- TlCu3S2 (space group C2/m): DFT (PBEsol) volume per atom 17 Å³/atom
- In2AlP3 (space group C222_1), neutral In-on-Al antisite (In_Al), 24-atom cell, from the pure elements: PET-OMAD-S (machine-learned potential) defect formation energy 0.8 eV
- (100)-oriented RuPd2NiGe2 surface (space group P4_2/nmc), 5.5 Å film: DFT (r2SCAN) mean nearest-neighbor separation 2.421 Å, film thickness t from the outermost nuclear positions 3.828 Å, separation of the closest pair of atoms 2.371 Å
- InGa2TeSe2 (space group Cm), 2D form, 1 layer: PBEsol+D3(BJ) (remark: doubtful) ionization energy 5.2 eV
- Ti2Ag (space group P2/m): DFT (PBEsol) (remark: doubtful) magnetic moment 0.2 μB per atom
- Sr2Sb2O2S3 (space group C2/m), substitutional N impurity at the S site (N_S) (10-fold site), 1 in 9: hybrid DFT (HSE06) calculated maximum gap around the Fermi energy 1.202 eV, calculated HOMO-LUMO energy gap ΔEHL 0.000 eV [experiment: undoped Sr2Sb2O2S3 (P21/c): band gap 2.44 eV (powder, diffuse reflectance)]
- theta-Al2O3, substitutional Nb impurity at the Al site (Nb_Al) (6-fold site), 1 in 12: DFT (PBEsol) calculated maximum gap around the Fermi energy 3.430 eV, calculated HOMO-LUMO energy gap ΔEHL 0.148 eV [experiment: undoped Al2O3 (θ, C2/m): band gap 7.4 eV]
- Mg9Si5 (space group P6_3/m), substitutional In impurity at the Si site (In_Si) (site 3 of 3), 1 in 10: DFT (r2SCAN) substitution energy E_sub 0.5 eV
- (11-20)-oriented BaZn2Al surface (space group R-3m), 4.4 Å film: HSE12s mean density of states in a window of roughly ±0.2 eV centred on EF 0.446 states/eV per atom
- Sn2Ge3SeTe4 (space group Imm2): hybrid DFT (HSE06) calculated Eg (direct) 0.456 eV
- Mn3Ni2 (space group P4/mmm), (001) surface, 7.6 Å film: AM05 magnetic moment 2.2 μB per atom
- (11-20)-oriented ZrTi2Pt3Si3 surface (space group P3m1), 4.2 Å film: WC (remark: doubtful: it includes the strain energy of another functional's geometry) specific surface energy 2.2 J/m²
- Ba2CoSi2O7 (space group P-42_1m), substitutional Sr impurity at the Ba site (Sr_Ba), 25% Sr: WC total spin moment per cell 6 μB, maximum spin magnetic moment on a single atom 2.395 μB
- BiSbTe3 (space group Pmn2_1): DFT (LDA) calculated Eg (direct) 0.553 eV
- RuPtNi2Si8 (space group P-1), Li substituting for Ni, 1 in 6: DFT (PBEsol) substitution energy E_sub 2.5 eV
- Cu4In4Se7S (space group Imm2): r²SCAN+D3(BJ) (remark: doubtful: it includes the strain energy of another functional's geometry) mixing energy relative to CuInS2 and CuInSe2 in the P-4m2 structure 2.685 meV per atom